First-principles data

According to PBEsol, CdZnS2 (space group No. 115) has a density of 4.592 g/cm³, a nearest-neighbor distance averaged over all atoms of 2.382 Å, an a of 3.933 Å, a unit-cell parameter c of 5.656 Å and a mean distance d_avg of the 4 nearest atoms from the Zn site of 2.340 Å.
At the HSE06@PBE level, c-boron nitride shows a calculated band gap of 5.87 eV. As measured, BN (F-43m) has a band gap of 6.36 eV (zinc blende, 8 K, luminescence excitation spectroscopy).
According to PBEsol, C15 HfW2 (space group Fd-3m) has an a of 7.542 Å, a density of 16.91 g/cm³ and a nearest-neighbor distance averaged over all atoms of 2.820 Å. In experiments on it, a = 7.599 Å (diffraction) and the density is 16.8 g/cm³ (approximate).
According to PET-OMAD-S (machine-learned potential), rock-salt scandium bismuthide (space group No. 225) has a bulk elastic modulus of 56 GPa.
At the PBE level, MoCu (space group No. 129) shows a volume of 14.2 Å^3/atom.
According to r2SCAN, In2NSb (space group No. 160) has a volume of 24.1 Å^3/atom.
According to PBEsol, CaCu5 (space group No. 191) has a density of 6.842 g/cm³, a nearest-neighbor distance averaged over all atoms of 2.539 Å, an a of 5.002 Å, a unit-cell parameter c of 4.007 Å and a mean radius of the first coordination shell around the copper site of 2.480 Å. Experimentally, it has a = 5.082, c = 4.078 Å (CaCu5 type).
According to PBEsol, antifluorite lithium telluride (-1.2% [111] uniaxial strain) has an a of 6.432 Å, a density of 3.532 g/cm³, a nearest-neighbor distance averaged over all atoms of 2.770 Å, a shortest Te–X distance (X in the first shell) of 2.770 Å, a longest Te bond length in the first coordination shell of 2.790 Å and an average lateral strain of 0.236 %. Experimentally, unstrained Li2Te (anti-fluorite, Fm-3m) has a = 6.52 Å (298 K). Experimentally, unstrained Li2Te (fluorite, Fm-3m) has a density of 3.39 g/cm³ (X-ray).
At the LDA level, beta-potassium bismuth sulfide (lattice parameters set to TlBiS2 values) (remark: doubtful) shows a hole effective mass mh* harmonically averaged over directions of 1.648 m_e.
At the WC level, Zn2Pb (space group No. 225) (remark: without LO-TO splitting) shows a highest phonon wavenumber at q = 0 (without LO–TO splitting) of 129 cm⁻¹.
At the PBEsol level, B1 strontium sulfide (under biaxial strain of +4.5% in the (111) plane) shows a directionally averaged long-wavelength refractive index of 2.186 and a birefringence n∥ − n⊥ relative to the optic axis of -0.025. Experiment gives unstrained SrS (Fm-3m) a refractive index of 2.107 (at 589 nm, tabulated sodium D-line value).
According to BLYP, rhodium (space group No. 225) has a DOS near EF (about ±0.4 eV) of 1.639 states/eV per atom.
At the PBE level, TiHfCN (space group No. 123) shows a DOS near EF (about ±0.2 eV) of 0.290 states/eV per atom and a ⟨vF⟩ of 6.734 10⁵ m/s.
At the PBE level, PtCu3 (space group No. 221) (pressurized to 6 GPa) shows a volume of 12.5 Å^3/atom.
At the PBE+D3 level, α-quartz SiO2 (space group P3121) (+1.5% biaxial strain in the (0001) plane) shows a calculated band gap of 5.70 eV. As measured, unstrained SiO2 (hexagonal, P3121) has a band gap of 8.9 eV (direct).
According to GFN1-xTB (tight binding), alpha-tin (under biaxial strain of -1% in the (001) plane) has a volume of 34.2 Å^3/atom. When unstrained Sn (Fd-3m) is measured, the volume is 34.19 Å³/atom (diffraction).
At the WC level, TiRhCoAl (space group No. 99) shows a DOS near EF (about ±0.2 eV) of 0.631 states/eV per atom and a ⟨vF⟩ of 2.669 10⁵ m/s.
According to r2SCAN, barium indium niobate (space group No. 225) has a density of 6.692 g/cm³, a nearest-neighbor distance averaged over all atoms of 2.198 Å, an a of 8.311 Å and a mean distance d_avg of the 6 nearest atoms from the Nb site of 1.991 Å. When Ba2InNbO6 (Fm-3m) is measured, a = 8.282 Å (diffraction).
At the r2SCAN level, WSi (space group No. 187) shows a volume of 14.8 Å^3/atom.
According to PBEsol, ZrNb2C3 (space group No. 164) (lattice parameters set to TaNb2C3 values) has a nearest-neighbor distance averaged over all atoms of 2.212 Å and a mean distance d_avg of the 6 nearest atoms from the Zr site of 2.266 Å.
According to PBEsol, magnesium oxide (space group No. 225) (+3% shear deformation between [110] and [001]) has a Voigt–Reuss–Hill shear modulus of 124.6 GPa, a modulus of elasticity (Hill average) of 295.9 GPa, an energy difference ΔE with respect to the unstrained lattice of 3.788 meV/atom, a stress in shear of 4.326 GPa and a Poisson's ratio (Hill) of 0.187. Experiment gives unstrained MgO (cubic, Fm-3m) a Young's modulus of 300 GPa (polycrystal, 293 K) and a Poisson's ratio of 0.175 (polycrystal, 293 K). Experiment gives unstrained MgO (periclase, Fm-3m) a shear modulus of 129.4 GPa (298 K, Voigt-Reuss-Hill average).
At the r2SCAN level, hcp Y (space group P63/mmc) shows a bulk elastic modulus of 41 GPa. When it is measured, the bulk modulus is 41.3 GPa (275 K).
At the LDA level, Heusler HfPd2Al (pressurized to 4 GPa) shows a wavenumber of the lowest-lying optical phonon at the Brillouin zone centre (negative if imaginary) of 89.25 cm⁻¹.
According to r2SCAN, ZrTaAl2 (space group P4/mmm) has a wavenumber of the lowest-lying optical phonon at the Brillouin zone centre (negative if imaginary) of 103.6 cm⁻¹, a ρab (phonon-limited, 300 K) of 14.34 μΩ-cm, a c-axis electron-phonon resistivity at 300 K of 17.90 μΩ-cm, an EPC constant λ of 0.426 and an electron MFP at 300 K of 8.715 nm.